Calculated properties

orthorhombic lead zirconium titanium oxide Pb3ZrTi2O9 in Pmm2, no. 25, -1% biaxial strain in the (001) plane
functional: r2SCAN
remark: doubtful
m_h* (harmonic average over directions): 0.541 m_e

hexagonal cesium manganese iodide in P63/mmc, no. 194
functional: LDA
m_h* (harmonic average over directions): 2.371 m_e
largest on-site spin moment: 4.167 μ_B
measured: ordered moment = 3.7 μB (powder, for Mn, neutron diffraction)

Cu2Al2S3Se in C2
functional: PBEsol
m_h* (harmonic average over directions): 0.536 m_e

Al4As3Sb in Pmm2
functional: PBEsol+D3
remark: doubtful
m_h* (harmonic average over directions): 0.348 m_e

monoclinic GeN2OSi in P21, no. 4, -1.5% biaxial strain in the (100) plane
functional: GLLB-SC
remark: doubtful
m_h* (harmonic average over directions): 2.038 m_e

Ge2Sc2Te5 in Cm
functional: PBE
m_h* (harmonic average over directions): 0.269 m_e

rhombohedral ordered CdS0.8Se0.2 in R3m, no. 160
functional: PBE
m_h* (harmonic average over directions): 0.321 m_e

pyrochlore Lu2Ti2O7 in Fd-3m, at 4 GPa
functional: PBEsol
remark: doubtful
m_h* (harmonic average over directions): 1.147 m_e

BeZnSeTe in P3m1, +3% biaxial strain in the (0001) plane
functional: GLLB-SC
m_h* (harmonic average over directions): 0.331 m_e

Mg3CdZn4O8 in Pm
functional: PBE
m_h* (harmonic average over directions): 0.800 m_e

monoclinic ordered Sn0.5Ge1.5SiN4 in Pm, no. 6
functional: GLLB-SC
remark: doubtful
m_h* (harmonic average over directions): 2.791 m_e

monoclinic InNa5S2Se2 in P21, no. 4, -0.5% uniaxial strain along [001]
functional: PBEsol
m_h* (harmonic average over directions): 0.553 m_e
strain energy per atom: 0.041 meV atom⁻¹
stress along the uniaxial loading direction (positive for tension): -0.107 GPa

Pb2ScNbO6 in P4/mmm
functional: r2SCAN
remark: doubtful
m_h* (harmonic average over directions): 0.498 m_e

monoclinic C3O8Ti in C2/m, no. 12
functional: LAK
remark: doubtful
m_h* (harmonic average over directions): 0.696 m_e

In4Te2SeS in Cm
functional: PBE+D3(BJ)
m_h* (harmonic average over directions): 0.131 m_e
G_VRH: 13.20 GPa
modulus of elasticity (Hill average): 33.65 GPa
Hill-averaged Poisson ratio: 0.274

hexagonal lithium copper sulfide LiCuS in P63/mmc, no. 194, +1% biaxial strain in the (0001) plane
functional: PBEsol
m_h* (harmonic average over directions): 0.257 m_e

monoclinic gallium aluminum oxide GaAlO3 in Cm, no. 8, +3.6% shear strain between [001] and [010]
functional: PBE
m_h* (harmonic average over directions): 3.211 m_e
strain energy per atom: 2.054 meV atom⁻¹
τ_shear: 1.744 GPa

NaAsSSe in R3m
functional: revPBE+D3(BJ)
remark: doubtful
m_h* (harmonic average over directions): 0.753 m_e

TiSiO4 in C2, at 4 GPa
functional: PBEsol
remark: doubtful
m_h* (harmonic average over directions): 3.136 m_e

HfZrGe2O8 in Pmmm, +2% biaxial strain in the (001) plane, other dimensions held
functional: PBE
m_h* (harmonic average over directions): 2.139 m_e
strain energy per atom: 14.73 meV atom⁻¹
average in-plane stress (σ_xx + σ_yy)/2 (tensile > 0): 9.717 GPa

tetragonal yttrium niobate in P4/nbm, no. 125
functional: PBEsol
remark: doubtful
m_h* (harmonic average over directions): 5.210 m_e

orthorhombic O6Pb3S in Cmcm, no. 63
functional: r2SCAN+rVV10
remark: doubtful
m_h* (harmonic average over directions): 4.241 m_e

Na3As-type sodium antimonide, +1.5% biaxial strain in the (0001) plane, other dimensions held
functional: PBEsol
m_h* (harmonic average over directions): 0.169 m_e
strain energy per atom: 1.242 meV atom⁻¹
average in-plane stress (σ_xx + σ_yy)/2 (tensile > 0): 0.832 GPa

rhombohedral ordered Ge1.5Sn1.5N4 in R-3m, no. 166, -1% biaxial strain in the (11-20) plane
functional: rSCAN
m_h* (harmonic average over directions): 0.695 m_e

tetragonal sodium lanthanum hafnium oxide Na2La2Hf3O10 in I4/mmm, no. 139, at 2 GPa
functional: PBEsol
m_h* (harmonic average over directions): 1.230 m_e

orthorhombic yttrium gallium aluminum nitride YGaAl2N4 in Pmmm, no. 47
functional: AM05
remark: doubtful
m_h* (harmonic average over directions): 0.694 m_e

monoclinic ordered In0.2Al0.8Sb in Cm, no. 8
functional: PBEsol
m_h* (harmonic average over directions): 0.159 m_e

rhombohedral Ge5N8Zr in R-3m, no. 166
functional: PBE
m_h* (harmonic average over directions): 0.184 m_e

rhombohedral ordered Mg0.5Zn0.5SnO3 in R3, no. 146
functional: WC
m_h* (harmonic average over directions): 2.027 m_e

orthorhombic ordered W0.75Mo0.25Se2 in Pmm2, no. 25, +1.5% biaxial strain in the (010) plane
functional: GFN1-xTB (tight binding)
m_h* (harmonic average over directions): 0.673 m_e
strain energy per atom: 4.902 meV atom⁻¹
average in-plane stress (σ_xx + σ_yy)/2 (tensile > 0): 2.680 GPa

cubic ordered Sn0.5Ge2.5N4 in F-43m, no. 216, +1.6% uniaxial strain along [001]
functional: GLLB-SC
remark: doubtful
m_h* (harmonic average over directions): 1.042 m_e

trigonal AsBe2I in P3m1, no. 156
functional: LDA (VWN)
m_h* (harmonic average over directions): 0.411 m_e